Calculated properties

crystal, space group, case, lab value, theory, remark, atomic volume [Å3/atom]
trigonal Pb4Se5TeZn2, P-3m1, -, -, HSE06, -, 26.5
rhombohedral BN, -, at 1.5 GPa, BN (F-43m) at ambient pressure: volume = 5.91 Å³/atom (diffraction), BEEF-vdW, -, 9.1
tetragonal CaIn2Se4, P-42m, -, -, PBEsol+D3(BJ), -, 29.7
tetragonal BaHfO6Sc2, P4/mmm, -, -, MACE-MPA-0+D3(BJ) (machine-learned potential), -, 13.0
tetragonal AuBa6Mg, I4/mmm, -, -, r²SCAN+SOC, -, 50.2
orthorhombic CdCu2S4Si, Aem2, -, CdCu2S4Si (Pmn21): volume = 19.24 Å³/atom (diffraction), r2SCAN, -, 19.5
monoclinic AgAl2Cu3Ga2Te8, C2, +0.8% biaxial strain in the (001) plane, -, r2SCAN, -, 28.4
KCaSbBr2Cl4, C2, -, -, r²SCAN+rVV10, -, 32.1
In6As5Sb, P3m1, -, -, PBEsol, -, 29.2
PbCd4S5, Imm2, -, -, r2SCAN, -, 27.2
tetragonal CdMoTa2, P4/mmm, -, -, PET-MAD-S 1.6 (machine-learned potential), -, 17.9
Ni6Cu2Zn, Fmmm, -, -, HSE12s, doubtful: it relaxed to a cell whose proportions differ from the given one's by over 8%, 12.7
tetragonal Ag5Cu2, I4/mmm, -, -, r2SCAN, -, 15.6
Ta2NbRe4, C2/m, -, -, r²SCAN-L, -, 16.1
tetragonal MoTa2Ti, P42/mmc, -, -, PET-MAD-S 1.6 (machine-learned potential), -, 17.2
monoclinic Pt4Se5Te3, Pm, -, -, SevenNet-l3i5 (machine-learned potential), -, 23.4